First-principles data

At the HSE06 level, Sb₄BNAs₄ (I-4) shows a min. optical phonon freq. at Γ (imag. as negative) of 74.91 cm^-1. At the r2SCAN level, BeCd₃S₄ (I-42m) (same cell size and shape as BeCd₃Se₄) (remark: without LO-TO splitting) shows a top zone-centre optical mode of 366 cm^-1. At the SevenNet-0+D3(BJ) (machine-learned potential) level, monoclinic Y₂O₃ (uniaxially strained by +1.5% along [100]) shows a min. optical phonon freq. at Γ (imag. as negative) of 87.52 cm^-1. According to HSE06, Co8RhPt (P4/m) has a net magnetization of 1.8 Bohr magnetons per atom. According to GW (G0W0@HSE06), Sb₂O₃ (P2₁/c) (-1.2% isotropic strain within the (010) plane) has a calculated electronic band gap of 3.7 eV. Experiment gives unstrained Sb2O3 (phase not stated) a band gap of 4.2 eV. According to PBEsol, Ta₂Pt₂In (I4/mmm) has a ρ × λ parallel to the c axis of 26.86 10⁻¹⁶ Ω m². According to PBEsol, ZnO2 (Pa-3) (+1% biaxial strain in the (110) plane, other dimensions held) has a min. optical phonon freq. at Γ (imag. as negative) of 125.5 cm^-1, a mean electronic dielectric constant ε∞ of 4.253 and a directionally averaged long-wavelength refractive index of 2.062. At the GFN1-xTB (tight binding) level, Al₅P₃As₂ (I-4m2) shows a single-crystal elastic constant C44 of 45.02 GPa, a ν_VRH of 0.286, an empirically predicted hardness HV of 5.191 GPa, a polycrystalline longitudinal sound velocity of 6.266 km s⁻¹, a transverse elastic wave velocity in the polycrystal of 3.430 km s⁻¹ and a Debye temperature from elastic constants of 409.7 K. At the SevenNet-0 (machine-learned potential) level, PbTe₃ (P4/mmm) shows a min. optical phonon freq. at Γ (imag. as negative) of -39.47 cm^-1. According to r²SCAN+D3(BJ), Pt₃TeS₃Se₂ (P3m1) has a mean atomic volume of 20 Å³/atom. At the revPBE0 level, Ti2Sn3S7Se3 (P3m1) shows a calculated electronic band gap of 1.6 eV. At the MACE-MPA-0 (machine-learned potential) level, SrSi2-type BaSi₂ shows a mean atomic volume of 25 Å³/atom. Experimentally, BaSi2 (P-3m1) has a volume of 25.20 Å³/atom (diffraction). At the PBEsol level, ilmenite-type MnNiO3 (R-3) (-3% biaxial strain in the (0001) plane) shows a min. optical phonon freq. at Γ (imag. as negative) of 202.2 cm^-1. At the r2SCAN level, BaSrAuAg (F-43m) shows a room-temperature resistivity of 26 uOhm cm. According to r2SCAN, TaW₂Mo₂ (I4/mmm) has a near-Fermi-level density of states (DOS, window half-width ≈ 0.2 eV) of 0.335 states/eV per atom, a Drude ħω_p (rms average over x, y and z) of 6.140 eV, an in-plane Drude plasma frequency of 6.332 eV, a Drude ħω_p (c-axis component) of 5.737 eV, a direction-averaged resistivity scaling figure of merit (ρ0λ) of 11.63 10⁻¹⁶ Ω m² and a product of resistivity and electron mean free path in the ab plane of 10.99 10⁻¹⁶ Ω m². At the LAK level, beta-Nb₂C (P-31m) shows a near-Fermi-level density of states (DOS, window half-width ≈ 0.2 eV) of 0.400 states/eV per atom. According to PBEsol, TaRh₂Al₃ (P4/mmm) has an enthalpy of formation of -0.8 eV per atom. At the r²SCAN+SOC level, ScSi₂ (Cmcm) shows a near-Fermi-level density of states (DOS, window half-width ≈ 0.2 eV) of 0.362 states/eV per atom. At the MS2 level, YTeCl (P4/nmm) shows a calculated electronic band gap of 0.8 eV. At the PBEsol level, CeAg₂Cd (Fm-3m) (same cell size and shape as CeAg₂In) (remark: without LO-TO splitting) shows a top zone-centre optical mode of 138 cm^-1. According to OFR2, TiTaMnNi (F-43m) has a near-Fermi-level density of states (DOS, window half-width ≈ 0.2 eV) of 1.113 states/eV per atom and an average vF of 2.832 10⁵ m/s. According to LDA, Cd₃ZnSeTe₃ (R3m) has a hole effective mass (harmonic mean over directions) of 0.128 m0. At the PET-OMat-S (machine-learned potential) level, Zr₂PdAl₃ (R-3m) (+3% axial strain along [1-100] at fixed cross-section) shows a min. optical phonon freq. at Γ (imag. as negative) of 109.9 cm^-1. According to r2SCAN, AgCuN₂ (C2/m) has a min. optical phonon freq. at Γ (imag. as negative) of 133.7 cm^-1.